Ti3N2 in R-3c by DFT (PBEsol) => mean atomic volume 10.9 A^3/atom
aragonite calcium carbonate by hybrid DFT (HSE06) => mean atomic volume 11.4 A^3/atom; vs experimental value: volume 11.35 Å³/atom (diffraction)
Sr5Mn5O13 in P4/m by r2SCAN+U => mean atomic volume 12.3 A^3/atom; vs experimental value: volume 12.29 Å³/atom (293 K, diffraction)
bixbyite diindium trioxide in Ia-3 by DFT (r2SCAN) => mean atomic volume 13.1 A^3/atom; vs experimental value: volume 12.94 Å³/atom (diffraction)
RaSr3Ti4O12 in P4/mmm by r2SCANh => mean atomic volume 12.2 A^3/atom
ordered Hg0.75Zn0.25Te in I-42m by r2SCAN+rVV10 => mean atomic volume 32.9 A^3/atom
O3-sodium chromium oxide by DFT (r2SCAN) => mean atomic volume 10.1 A^3/atom
NaSc3Se4 in P63/mmc by DFT (r2SCAN) => mean atomic volume 21.8 A^3/atom
Cs2Zr(BO3)2 in R-3m by optB86b-vdW => mean atomic volume 15.4 A^3/atom
In2SeS2 in I41md by r2SCAN+rVV10 => mean atomic volume 30.2 A^3/atom
Pr3Pd2Ge3 in Cmcm by DFT (r2SCAN) => mean atomic volume 23.3 A^3/atom
Ti2MoPb in P4/mmm by DFT (r2SCAN) => mean atomic volume 17.8 A^3/atom
Mg5ZnO6 in C2/m by DFT (r2SCAN) => mean atomic volume 9.4 A^3/atom
GaSnBi in Pnma by r2SCAN+rVV10 => mean atomic volume 27.0 A^3/atom
SbTe2Se6 in C2/m by vdW-DF-cx => mean atomic volume 26.5 A^3/atom
Ca5Cd2 in Ibam by DFT (r2SCAN) => mean atomic volume 33.7 A^3/atom